Calculated properties

r2SCAN+rVV10 gives Cl6NaOs in P4_2/m, No. 84 an energy above the convex hull of 0.0 meV atom⁻¹, an E_coh per atom of 3.26 eV atom⁻¹, a crystallographic density Dx of 3.56 g cm⁻³ and a formation energy E_f calculated with spin–orbit coupling (SOC) of -1.063 eV atom⁻¹.

r2SCAN+rVV10 predicts that Br4NaRbSr in P2_1/m, No. 11 has an electron density-of-states effective mass of 0.39 m_0, a Nc at 300 K of 6.1e+18 cm⁻³, a splitting between the lowest and second-lowest conduction bands of 1.23 eV, an effective hole mass of 1.9 m_0, a hole DOS mass mdh of 3.8 m_0 and a valence band effective density of states Nv at 300 K of 1.8e+20 cm⁻³.

r²SCAN predicts that Ac2Cs3O6Y in C2/m, No. 12 has a volume per atom of 21.3 Å³ per atom.

r²SCAN predicts that Ti8V2Fe in C2/m has an on-site magnetic moment m_V of -1.87 μ_B and an on-site magnetic moment m_Fe of -1.34 μ_B.

r²SCAN predicts that PtRhSi2Y in P4/nmm, No. 129 has an enthalpy of formation of -1.20 eV atom⁻¹.

r²SCAN predicts that Co3WZr2 in R-3m, No. 166 has a ⟨q_Bader⟩(Zr) of 1.42 e, a ⟨q_Bader⟩(W) of -0.57 e and a ⟨q_Bader⟩(Co) of -0.75 e.

r²SCAN predicts that NaHF2 in Pnnm has a volume per atom of 10.9 Å³ per atom. Experimentally, NaHF2 (R-3m) has a volume of 11.98 Å³/atom (diffraction).

r2SCAN+rVV10 gives RbAgPuCl5 in C2/c an enthalpy of formation of -1.95 eV atom⁻¹.

r²SCAN predicts that MnNaS2 in Pmn2_1, No. 31 has a valence-band separation Ev1 − Ev2 within the VBM spin channel of 0.47 eV.

r²SCAN gives LaNi3Pt2 in P6/mmm an interband part of Im ε(ω) at a photon energy of 3 eV of 12 and an interband part of Im ε(ω) at a photon energy of 5 eV of 7.0.

r²SCAN gives S3ScY in Pnma, No. 62 a VB1–VB2 splitting of 0.32 eV.

r2SCAN+U predicts that O6ScTaV2 in R3, No. 146 has a valence-band hole effective mass within the ab plane of 8.8 m_0 and an effective hole mass along the crystallographic c axis of 3.0 m_0.